{"compound": "AlB7P8", "space_group": "P-6m2", "system": "at 4 GPa", "method": "MACE-MPA-0+D3(BJ) (machine-learned potential)", "volume [Å³/atom]": 14.6}
{"compound": "ordered Ta0.5Nb0.5P", "space_group": "#7", "system": "(001)-plane biaxial strain: -1.5%", "method": "DFT (PBEsol)", "volume [Å³/atom]": 15.3}
{"compound": "antimony(III,V) oxide", "space_group": "#141", "method": "PBE+D3", "volume [Å³/atom]": 15.7, "lab value": "SbO2 (Pna21): volume 12.83 Å³/atom (diffraction)"}
{"compound": "GaAl6P7", "space_group": "#8", "system": "(010)-plane biaxial strain: -2%", "method": "DFT (PBEsol)", "volume [Å³/atom]": 19.9}
{"compound": "GaAlNSb", "space_group": "#160", "method": "DFT (LDA)", "volume [Å³/atom]": 18.2}
{"compound": "GeSi9", "space_group": "I-4m2", "method": "MACE-MPA-0 (machine-learned potential)", "volume [Å³/atom]": 20.7}
{"compound": "TaOTe", "space_group": "Cmmm", "method": "MACE-MPA-0 (machine-learned potential)", "volume [Å³/atom]": 18.8}
{"compound": "Ta2Nb3C5", "space_group": "R-3m", "method": "PET-OMAD-S (machine-learned potential)", "volume [Å³/atom]": 11.0}
{"compound": "ordered Si0.5Ge0.5", "space_group": "#194", "method": "DFT (LDA)", "volume [Å³/atom]": 17.2}
{"compound": "L10 NiFe", "space_group": "P4/mmm", "system": "+0.75% uniaxial strain along [001]", "method": "DFT (PBE)", "volume [Å³/atom]": 11.3, "lab value": "unstrained NiFe (P4/mmm): volume 11.49 Å³/atom (diffraction)"}
{"compound": "ordered Ge0.5Si0.5O2", "space_group": "#82", "system": "(110)-plane biaxial strain: -1.5%", "method": "DFT (PBE)", "volume [Å³/atom]": 15.6}
{"compound": "B2 PdAl", "space_group": "Pm-3m", "system": "+0.5% biaxial strain in the (110) plane", "method": "DFT (PBEsol)", "volume [Å³/atom]": 14.3}